Calculations on Cu2SiO4 (space group I-42d) (-0.8% biaxial strain in the (001) plane) with HSE03 yield a max. atomic spin moment m_s of 0.806 μB, an energy relative to the unstrained structure of 0.783 meV/atom and a mean in-plane stress σ_∥ (positive = tensile) of -1.354 GPa. With HSE06, we obtain for orthorhombic CuZnSr2O4 (space group Amm2) a max. atomic spin moment m_s of 0.731 μB and a ΔE_mix vs. Cmcm SrZnO2 and Cmcm SrCuO2 of -3.369 meV/atom. With revM11, we obtain for monoclinic CrK2OCl5 (space group Cm) a max. atomic spin moment m_s of 1.742 μB. Calculations on CoPb2I6 (space group C2/m) with PBEsol yield a max. atomic spin moment m_s of 2.298 μB. With r²SCAN, we obtain for hexagonal VSe (space group P63/mmc) (under uniaxial strain of +1% in the [0001] direction) (remark: not the ground state) a max. atomic spin moment m_s of 2.723 μB, an energy relative to the unstrained structure of 0.574 meV/atom and an axial stress under uniaxial loading (tensile positive) of 1.071 GPa. Calculations on monoclinic Mn3MgOTe3 (space group C2) with PBEsol+SOC yield a max. atomic spin moment m_s of 3.998 μB and a largest single-atom μ_orb (magnitude) of 0.040 μB. Calculations on orthorhombic ordered FrMnBr0.5Cl2.5 (space group Amm2) (under uniaxial strain of +2.4% in the [100] direction) with HSE06 (remark: not the ground state) yield a max. atomic spin moment m_s of 4.623 μB. Calculations on cubic Tl2MoNaF6 (space group Fm-3m) (biaxial ε_∥ = +1%, (111) plane) with DD-r2SCANH yield a max. atomic spin moment m_s of 2.022 μB. Calculations on LuNiF6 (space group R-3) with HSE06 yield a max. atomic spin moment m_s of 0.880 μB. With LDA, we obtain for Cs2MoOF5 (space group I4mm) (-2.4% biaxial strain in the (001) plane) a max. atomic spin moment m_s of 0.813 μB, an energy relative to the unstrained structure of 2.402 meV/atom and a mean in-plane stress σ_∥ (positive = tensile) of -0.889 GPa. In experiments on unstrained RbVI3 (P63/mmc), the ordered moment is 1.4 μB (for V, extrapolated to 0 K). Calculations on RbVI3 (space group P63/mmc) (on the lattice of CsVI3) with r²SCAN yield a max. atomic spin moment m_s of 2.799 μB. Calculations on monoclinic VSeBr (space group P21/m) (2 GPa) with LDA yield a max. atomic spin moment m_s of 1.657 μB. With HSE06, we obtain for SrCu3O4 (space group Cmmm) (-1.5% uniaxial strain along [010], other dimensions held) (remark: doubtful) a max. atomic spin moment m_s of 0.648 μB. Calculations on monoclinic ReLiCl6 (space group C2/m) with HSE06 yield a max. atomic spin moment m_s of 1.423 μB. With HISS, we obtain for monoclinic ordered MnS0.75Se0.25 (space group Cm) (same cell size and shape as Cd4S3Se) a max. atomic spin moment m_s of 4.666 μB. Calculations on hexagonal WTiS2Te2 (space group P-6m2) with optB88-vdW yield a max. atomic spin moment m_s of 0.170 μB. Calculations on rhombohedral Y2NiGeO6 (space group R-3) with MS1 yield a max. atomic spin moment m_s of 1.680 μB. Calculations on tetragonal Ga2MnS4 (space group I-4) (biaxial ε_∥ = +1.5%, (001) plane) with HSE06 yield a max. atomic spin moment m_s of 4.501 μB, an energy relative to the unstrained structure of 1.501 meV/atom and a mean in-plane stress σ_∥ (positive = tensile) of 0.709 GPa. Calculations on InNiF6 (space group R-3) (+1.5% uniaxial strain along [0001]) with r2SCAN+rVV10 yield a max. atomic spin moment m_s of 2.248 μB. As measured, CuC2N2S2 (P-1) has an ordered moment of 0.3 μB (for Cu, at 1.4 K, by neutron diffraction, on a powder). With vdW-DF-C09, we obtain for triclinic CuC2N2S2 (space group P-1) (remark: doubtful: the cells may be in different spin or electronic states, so their differences needn't come from the stated change) a max. atomic spin moment m_s of 0.000 μB. Calculations on SmYO2Br2 (space group Imma) (+0.5% biaxial strain in the (001) plane) with rVV10 yield a max. atomic spin moment m_s of 4.952 μB. Calculations on monoclinic CoCaS2O8 (space group C2/m) with HSE06 yield a max. atomic spin moment m_s of 2.715 μB. With HISS, we obtain for monoclinic VF2Cl2 (space group P2/c) (1.5 GPa) a max. atomic spin moment m_s of 0.842 μB. Calculations on hexagonal Mn3Mg2O8 (space group P63mc) with r2SCAN0 yield a max. atomic spin moment m_s of 2.759 μB.